{"formula": "BiScSe₃", "sg": "Pnma", "xc": "rev-vdW-DF2, from the elastic constants", "longitudinal sound velocity vl (polycrystalline average) [km/s]": 3.19, "vt (polycrystal) [km/s]": 1.69, "Debye temperature (TD) derived from the elastic tensor [K]": 184}
{"formula": "ScNi₂Si₃", "sg": "I4/mmm", "xc": "r2SCAN, from the elastic constants", "longitudinal sound velocity vl (polycrystalline average) [km/s]": 7.34, "vt (polycrystal) [km/s]": 4.14, "Debye temperature (TD) derived from the elastic tensor [K]": 567}
{"formula": "FeB-type LaCu", "xc": "The DFT code's r2SCAN, from the elastic constants", "longitudinal sound velocity vl (polycrystalline average) [km/s]": 3.23, "vt (polycrystal) [km/s]": 1.42, "Debye temperature (TD) derived from the elastic tensor [K]": 160}
{"formula": "La₃GaO₆", "sg": "Cmc2₁", "xc": "r2SCAN, from the elastic constants", "longitudinal sound velocity vl (polycrystalline average) [km/s]": 5.53, "vt (polycrystal) [km/s]": 2.77, "Debye temperature (TD) derived from the elastic tensor [K]": 367}
{"formula": "B1 thorium monocarbide", "xc": "r2SCAN, from the elastic constants", "longitudinal sound velocity vl (polycrystalline average) [km/s]": 4.82, "vt (polycrystal) [km/s]": 2.73, "Debye temperature (TD) derived from the elastic tensor [K]": 336, "experiment": "Debye temperature = 262 K (calorimetric, heat capacity)"}